First-principles data

MoB-type WB by r2SCAN0 → elastic stiffness constant C33 690 GPa, elastic stiffness constant C44 268 GPa, elastic stiffness constant C66 297 GPa
chalcopyrite AgGaS2 (I-42d) by r2SCAN0 → isotropic shear modulus 21.7 GPa, orientation-averaged Young's modulus 59.1 GPa, isotropic Poisson ratio ν 0.359, elastic stiffness constant C11 93.0 GPa, elastic stiffness constant C12 60.0 GPa, elastic stiffness constant C13 60.9 GPa [measured: shear modulus 19 GPa, Young's modulus 52 GPa, Poisson's ratio 0.37, C11 87.9 GPa (tetragonal, single crystal, 298 K), C12 56 GPa (average of published measurements), C13 59.2 GPa (tetragonal, single crystal, 298 K)]
demicheleite-(Br) (BiSBr) (Pnma) by r2SCAN → average volume per atom 28.9 A^3/atom [measured: volume 26.00 Å³/atom (diffraction)]
perovskite KNiF3 (Pm-3m) by vdW-DF2 → average volume per atom 13.8 A^3/atom
delafossite PdCrO2 by optB86b-vdW → enthalpy of formation -1.50 eV per atom
CuCrO2 (R-3m) by HSEsol (remark: without LO-TO splitting) → ω_max(Γ) 734 cm^-1 [measured: highest zone-centre phonon 702.7 cm⁻¹ (3-layer polytype, powder, Raman)]
cotunnite-type PbBr2 (Pnma, #62) by PET-OMATPES (a learned potential that was trained on r2SCAN), at its own relaxed structure and not DFT's → average volume per atom 31.6 A^3/atom [measured: volume 30.32 Å³/atom (diffraction)]
rhombohedral Bi2Te3 (R-3m) by rev-vdW-DF2 → average volume per atom 35.2 A^3/atom [measured: volume 33.95 Å³/atom (diffraction)]
cubic Laves phase LuFe2 by PBEsol → average volume per atom 14.3 A^3/atom
CdI2-type TiCl2 by SCAN → calculated Eg^dir 1.12 eV
baryte (BaSO4), r²SCAN-relaxed geometry by AFQMC, under hydrostatic pressure (remark: in a supercell of 24 atoms, carried to the infinite crystal by the RPA) → bulk modulus K 60 GPa [measured: bulk modulus 54.5 GPa (barite)]
marcasite-type OsSb2 by HSE06+D3 → calculated energy gap 0.85 eV [measured: band gap 0.2 eV]
PbBrF (P4/nmm, #129) by revPBE+D3 → average volume per atom 22.4 A^3/atom [measured: volume 22.10 Å³/atom (diffraction)]
LiZnP (F-43m), on the r2SCAN structure by QSGW → calculated energy gap 2.40 eV [measured: band gap 2.12 eV (95 K)]
zinc-blende CdS (F-43m, #216) by HSEsol → enthalpy of formation -0.76 eV per atom [measured: formation enthalpy -147.6 kJ/mol (powder, 298 K, oxide melt drop solution calorimetry)]
A15 V3Ge (Pm-3n, #223) by PBEsol, Reuss's bound at 300 K, on the crystal relaxed again in that → bulk modulus K 195 GPa [measured: bulk modulus 176.7 GPa (A15, 4 K, adiabatic)]
KBH4 (P42/nmc, #137) by PET-MAD (a learned potential that was trained on r2SCAN), at its own relaxed structure and not DFT's → average volume per atom 11.8 A^3/atom [measured: volume 12.01 Å³/atom (diffraction)]
Bi4O3(BO3)2 (P21/c, #14) by HSE06, corrected for spin-orbit coupling → enthalpy of formation -1.49 eV per atom
full-Heusler Ru2TiSn by HSE06 → enthalpy of formation -0.84 eV per atom
fluorite-type SrF2 by PBEsol → bulk modulus K 73 GPa [measured: bulk modulus 74 GPa]
OsSe2 (Pa-3) by B3LYP → calculated energy gap 1.22 eV
rutile FeF2 (P42/mnm, #136) by HSEsol → elastic stiffness constant C33 187 GPa, elastic stiffness constant C44 36.3 GPa, elastic stiffness constant C66 85.2 GPa [measured: C33 173.2 GPa (298 K)]
perovskite KMgF3 by r2SCAN+D4 → static relative permittivity 6.1 [measured: static permittivity 5.39 (single crystal, infrared reflectivity at room temperature)]
BaCu2GeS4 (P3121, #152) by vdW-DF-cx → average volume per atom 21.2 A^3/atom [measured: BaCu2GeS4 (P31): volume 21.65 Å³/atom (diffraction)]
zinc-blende GaAs by revPBE → a-axis lattice constant 5.788 Å [measured: a = 5.653 Å (300 K)]
TiOCl (Pmmn) by r2SCAN+D4 → a-axis lattice constant 3.365 Å, b-axis lattice constant 3.763 Å, lattice parameter c 8.106 Å [measured: a = 3.789 Å (orthorhombic layered, 293 K, powder x-ray diffraction, on the paper's own axes)]
rock-salt VN by HSE06 → θ_Debye 908 K [measured: Debye temperature 527 K (NaCl type, 298 K, diffraction, X-ray Debye-Waller factors)]
olivine-type BeAl2O4 by MS2 → isotropic shear modulus 161 GPa, orientation-averaged Young's modulus 393 GPa, isotropic Poisson ratio ν 0.221, elastic stiffness constant C11 439 GPa, elastic stiffness constant C12 126 GPa, elastic stiffness constant C13 110 GPa [measured: shear modulus 160 GPa (chrysoberyl, single crystal, 298 K, isotropic average), Young's modulus 446 GPa, Poisson's ratio 0.3]
RhSi (P21/c, #14) by r2SCAN → crystal cohesive energy 5.86 eV per atom
rock-salt AgBr by rVV10 → bulk modulus K 45 GPa [measured: bulk modulus 40.6 GPa]
Th2S3 (Pnma, #62) by BEEF-vdW → a-axis lattice constant 10.918 Å, b-axis lattice constant 3.942 Å, lattice parameter c 10.988 Å [measured: a = 10.99, b = 3.96, c = 10.85 Å (diffraction, on the paper's own axes)]
K3Cu3Th2S7 (Cmcm) by HSEsol → a-axis lattice constant 4.029 Å, b-axis lattice constant 14.058 Å, lattice parameter c 24.447 Å